First-principles data

According to vdW-DF-cx, Zn<sub>3</sub>SiGe<sub>2</sub>P<sub>6</sub> [C2] has an energy of formation of -0.2 eV per atom.
At the PET-MAD-S 1.6 (machine-learned potential) level, cubic BAs [F-43m] (remark: without LO-TO splitting) shows a top optical phonon of 676 cm⁻¹. As measured, BAs (F-43m) has a highest zone-centre phonon of 698 cm⁻¹ (zinc blende, single crystal, 294 K, Raman spectroscopy).
At the DFT (r2SCAN) level, CsMgAuS<sub>2</sub> [Cmme] shows an energy of formation of -1.2 eV per atom.
At the hybrid DFT (HSE06) level, In<sub>4</sub>AlGaN<sub>6</sub> [Pm] shows a mean distance from Ga to its 4 nearest neighbours of 1.985 Å and a mean distance from Al to its 4 nearest neighbours of 1.943 Å.
According to DFT-LDA, Nb<sub>4</sub>C<sub>3</sub> [R3m] (remark: doubtful: it includes the strain energy of another functional's geometry) has an energy of formation of -0.6 eV per atom.
At the DFT (r2SCAN) level, ScHf<sub>3</sub>Zr<sub>2</sub> [P-62m] shows a lattice constant a of 5.592 Å, a lattice constant c of 5.079 Å, a density of 9.209 g/cm³ and a mean distance to the nearest neighbour of 3.147 Å.
According to DFT (r2SCAN), B<sub>2</sub>AsSb [P-4m2] (sheared by +4.5% between the [100] and [001] axes) (remark: without LO-TO splitting) has a top optical phonon of 688 cm⁻¹.
According to PET-OMAD-S (machine-learned potential), W<sub>2</sub>Ag [Fmmm] (remark: without LO-TO splitting) has a top optical phonon of 182 cm⁻¹.
According to DFT (r2SCAN), Co<sub>3</sub>Al<sub>2</sub>Ge [Cmmm] (cell parameters taken from Co<sub>3</sub>Ga<sub>2</sub>Ge) (remark: without LO-TO splitting) has a top optical phonon of 367 cm⁻¹.
At the BEEF-vdW level, AlNiCu [P4mm] shows an energy of formation of -0.2 eV per atom.
According to DFT (PBEsol), Zr<sub>4</sub>Ti<sub>2</sub>O<sub>3</sub> [C2/m] has a density of states within about 0.4 eV of the Fermi level of 0.440 states/eV per atom, a shear modulus (Hill average) of 90.39 GPa, a Young's modulus (Hill average) of 231.6 GPa, a highest zone-centre vibration of the computed cell of 461.4 cm⁻¹, an energy of mixing from Ti2O and Zr2O in the P-3m1 structure of 58.36 meV/atom and a Poisson's ratio (Hill average) of 0.281.
At the hybrid DFT (HSE06) level, rock-salt ZrN [Fm-3m] (uniaxial strain ∥ [111]: -3%) shows a calculated band gap of 0.0 eV. Experiment gives unstrained ZrN (NaCl type, Fm-3m) a band gap of 0 eV (a metal, no gap).
According to HSEsol, Si<sub>5</sub>C [P-6m2] (uniaxial strain ∥ [1-100]: -2%) has a volume of 16 Å³ per atom.
According to r²SCAN+rVV10, NaScGeO4 [I-4] (remark: doubtful) has a hole mass (harmonic mean over directions) of 4.382 m_e.
According to DFT (PBEsol), Sr<sub>2</sub>Cu<sub>2</sub>ZnO<sub>2</sub>Se<sub>2</sub> [I4/mmm] (remark: without LO-TO splitting) has a top optical phonon of 503 cm⁻¹.
According to DFT (PBEsol), LaCo<sub>3</sub>Pd<sub>2</sub> [Cmmm] (uniaxial strain ∥ [010]: -3%) has a volume of 15 Å³ per atom.
At the DFT (r2SCAN) level, Cs<sub>2</sub>SrMg<sub>2</sub>S<sub>4</sub> [C2/m] (biaxially strained by +0.8% in the (001) plane) shows a volume of 30 Å³ per atom.
At the PET-OMat-S (machine-learned potential) level, CoRhPt<sub>4</sub>Al<sub>6</sub> [I4/mmm] (remark: without LO-TO splitting) shows a top optical phonon of 338 cm⁻¹.
At the DFT (r2SCAN) level, NaAlAsH [P6<sub>3</sub>mc] shows an energy of formation of -0.6 eV per atom.
At the DFT (PBEsol) level, Pb<sub>5</sub>S<sub>2</sub>Se<sub>2</sub>Te [R3m] shows an elastic constant C33 of 76.32 GPa, an elastic constant C44 of 48.19 GPa, a Poisson's ratio (Hill average) of 0.264, a longitudinal speed of sound in a polycrystal of 3.400 km/s, a transverse speed of sound in a polycrystal of 1.926 km/s and an elastic Debye temperature of 209.5 K.
At the DFT (r2SCAN) level, MgZnAl [I4mm] shows a resistivity times mean free path, ρλ (in the basal plane) of 8.147 10⁻¹⁶ Ω m² and a resistivity times mean free path, ρλ (along c) of 8.555 10⁻¹⁶ Ω m².
At the PET-OMat-S (machine-learned potential) level, Ti2GaB3 [Imm2] shows a shear modulus (Hill average) of 85.80 GPa, a Young's modulus (Hill average) of 222.9 GPa, a highest zone-centre vibration of the computed cell of 835.1 cm⁻¹, a Poisson's ratio (Hill average) of 0.299, a longitudinal speed of sound in a polycrystal of 7.583 km/s and a transverse speed of sound in a polycrystal of 4.062 km/s.
At the r²SCANh level, In<sub>2</sub>ZrF<sub>6</sub> [P-3m1] (biaxially strained by -3.6% in the (0001) plane) shows a calculated band gap of 3.8 eV.
According to vdW-DF, MgTe [R-3m] (uniaxial strain ∥ [11-20]: -1%) (remark: without LO-TO splitting) has a top optical phonon of 245 cm⁻¹.